First-principles data

- Ca4PCl5 in C2/m, -1% uniaxial strain along [100]: HSE06 theoretical bandgap energy 2.85 eV
- Mg$_3$CaO$_4$ in Cmmm: r2SCAN theoretical bandgap energy 4.97 eV
- TiHfAu in P-3m1, on the lattice of TiNbAu: HSE06 theoretical bandgap energy 0.00 eV
- BaSr3Mg2Sb2As2 in Cm: HISS theoretical bandgap energy 1.56 eV
- RbPbTlBr$_6$ in P312: GW (G0W0@r2SCAN) theoretical bandgap energy 3.38 eV
- Sn$_2$PbSi in P$\bar{6}$m2, uniaxial strain ε = -2% along [0001]: PBEsol theoretical bandgap energy 0.00 eV
- In$_2$Al$_3$P$_3$As$_2$ in R3m: r2SCAN theoretical bandgap energy 1.24 eV
- ordered In$_{0.25}$Ga$_{0.75}$N in R3m: PBEsol theoretical bandgap energy 0.56 eV [observed: In0.25Ga0.75N (alloy, wurtzite, P63mc): band gap 2.71 eV (film, spectroscopic ellipsometry)]
- RbBrF in I4/mmm: DD-RSH-CAM+SOC theoretical bandgap energy 5.60 eV
- SnSi$_2$Ge$_3$N$_8$ in Pm: HSE06 theoretical bandgap energy 3.79 eV
- Cd2Mg2SeTe3 in P3m1: LDA theoretical bandgap energy 0.98 eV
- AgZrRuRh in F$\bar{4}$3m: HSE06 theoretical bandgap energy 0.00 eV
- zincblende CdSe, -1.2% (110) biaxial strain: HSE06 theoretical bandgap energy 1.49 eV [observed: unstrained CdSe (zincblende, F-43m): band gap 1.7 eV (300 K)]
- rhombohedral LaCuO$_3$, uniaxial strain ε = +1.2% along [11$\bar{2}$0]: r2SCAN theoretical bandgap energy 0.00 eV
- AlInV$_2$O$_8$ in C2/m: LDA theoretical bandgap energy 3.21 eV
- Tl4AgBr3I2 in C2/m: rev-vdW-DF2 theoretical bandgap energy 1.82 eV